Calculated properties

According to HSE06+D3, rock-salt CrN in Fm-3m has a calculated least direct gap of 1.88 eV.

At the r2SCAN level, rhombohedral lithium orthomolybdate in R-3 (on the r2SCAN+D4 structure) shows an electronic permittivity of 2.80.

At the B3LYP level, diamond cubic Si in Fd-3m shows a calculated least direct gap of 3.81 eV. Measurements on it find a smallest direct gap of 3.4 eV (diamond, approximate).

According to vdW-DF3-opt2, monoclinic molybdenum(V) fluoride in C2/m has a spin moment of Mo of 0.43 μB.

According to r2SCAN, rhombohedral tetraboron carbide has a lattice constant a of 5.632 Å and a lattice constant c of 12.076 Å. As measured, it has a = 5.6, c = 12.07 Å.

At the r2SCAN level, scheelite strontium tungsten oxide in I4_1/a shows a volume of 14.7 Å³ per atom.

According to rev-vdW-DF2, bixbyite In2O3 in Ia-3 has a bulk modulus of 151 GPa. Experimentally, it has a bulk modulus of 184 GPa (powder, synchrotron XRD in diamond anvil cell at room temperature).

At the HSE06+D3 level, claudetite (arsenious oxide) shows a calculated least direct gap of 5.26 eV. As measured, it has a band gap of 4.0 eV (monoclinic).

According to LAK, tetragonal Ge3Ta5 in I4/mcm has an energy of formation of -0.38 eV per atom.

At the PBEsol level, triclinic iron(II) pyroborate in P-1 shows an energy of formation of -1.72 eV per atom.

According to vdW-DF-cx, InCl3 in C2/m has a lattice constant a of 6.435 Å, a lattice constant b of 11.136 Å, a lattice constant c of 6.421 Å and a cell angle β of 109.06 degrees. When InCl3 (C2/m) is measured, a = 6.415, b = 11.09, c = 6.292 Å (229.99 K, X-ray diffraction, on the paper's own axes).

According to PBE, orthorhombic indium orthovanadate has an elastic constant C33 of 132 GPa, an elastic constant C44 of 42.8 GPa and an elastic constant C66 of 34.0 GPa.